LiSr2Pd4As3 (P-4m2) by r²SCAN -> V/N 19.4 A^3/atom
C6H11I3N2 (P-1) by r²SCAN+rVV10 -> V/N 13.4 A^3/atom [expt.: volume = 13.83 Å³/atom (100 K, diffraction)]
K<sub>3</sub>AgS<sub>2</sub> (No. 167) by r²SCAN+rVV10 -> V/N 31.0 A^3/atom
Sr<sub>3</sub>Ga<sub>4</sub>Al<sub>2</sub> (No. 12) by r²SCAN -> V/N 24.9 A^3/atom
CsFeO<sub>2</sub> (No. 61) by r²SCAN+U -> V/N 18.5 A^3/atom
Pd<sub>3</sub>S<sub>2</sub> (No. 15) by r²SCAN -> V/N 16.7 A^3/atom
Mg13Ga2 (P-1) by r²SCAN -> V/N 21.9 A^3/atom
LaAuTeS (R-3m) by r²SCAN+rVV10 -> V/N 28.2 A^3/atom
Ca<sub>2</sub>Pd<sub>3</sub>Zn (No. 166) by r²SCAN -> V/N 18.6 A^3/atom
Hg2TaBr5 (I4mm) by r²SCAN+rVV10 -> V/N 32.8 A^3/atom
TaNb<sub>2</sub>Al<sub>2</sub> (No. 127) by r²SCAN -> V/N 17.0 A^3/atom
Ca5Mg (P4/mmm) by r²SCAN -> V/N 39.3 A^3/atom
In<sub>8</sub>GaSn<sub>6</sub> (No. 148) by r²SCAN -> V/N 27.6 A^3/atom
Na2TlIrCl8 (P2/m) by r²SCAN+rVV10 -> V/N 24.1 A^3/atom
Ti<sub>3</sub>Mo<sub>3</sub>Ga<sub>2</sub> (No. 25) by r²SCAN -> V/N 15.5 A^3/atom
Fe5Sn (Cmmm) by r²SCAN -> V/N 13.2 A^3/atom
Y2Pt4P3 (I-4m2) by r²SCAN -> V/N 17.7 A^3/atom
Fr2RbMnO4 (Imm2) by r²SCAN+U -> V/N 23.9 A^3/atom
W<sub>2</sub>O<sub>5</sub> (No. 65) by r²SCAN+U -> V/N 13.4 A^3/atom
Rb2NaAsCl6 (I4/m) by r²SCAN+rVV10 -> V/N 27.2 A^3/atom
LuFeC<sub>2</sub> (No. 38) by r²SCAN -> V/N 11.6 A^3/atom
K<sub>3</sub>AsO<sub>3</sub>S (No. 161) by r²SCAN -> V/N 21.5 A^3/atom
LaNiCu2Ga (Imm2) by r²SCAN -> V/N 17.1 A^3/atom
V(C<sub>4</sub>O<sub>4</sub>)(OH)·3H<sub>2</sub>O (No. 2) by r²SCAN+U+rVV10 -> V/N 9.4 A^3/atom [expt.: volume = 9.94 Å³/atom (diffraction)]
CCl<sub>4</sub>-III by r²SCAN+rVV10 -> V/N 24.0 A^3/atom
CaLaNiIr (No. 38) by r²SCAN -> V/N 23.0 A^3/atom
CoNiRh (No. 11) by r²SCAN -> V/N 11.9 A^3/atom
VFe<sub>2</sub>Co (No. 123) by r²SCAN -> V/N 12.0 A^3/atom
C<sub>12</sub>H<sub>13</sub>NO<sub>3</sub>S (No. 4) by r²SCAN+rVV10 -> V/N 9.8 A^3/atom
NaTmS<sub>2</sub> (No. 166) by r²SCAN -> V/N 21.9 A^3/atom [expt.: volume = 21.88 Å³/atom (293 K, diffraction)]
SrCa<sub>2</sub>SnH<sub>2</sub> (No. 63) by r²SCAN -> V/N 23.5 A^3/atom
UOBr<sub>4</sub> (No. 87) by r²SCAN+rVV10 -> V/N 30.3 A^3/atom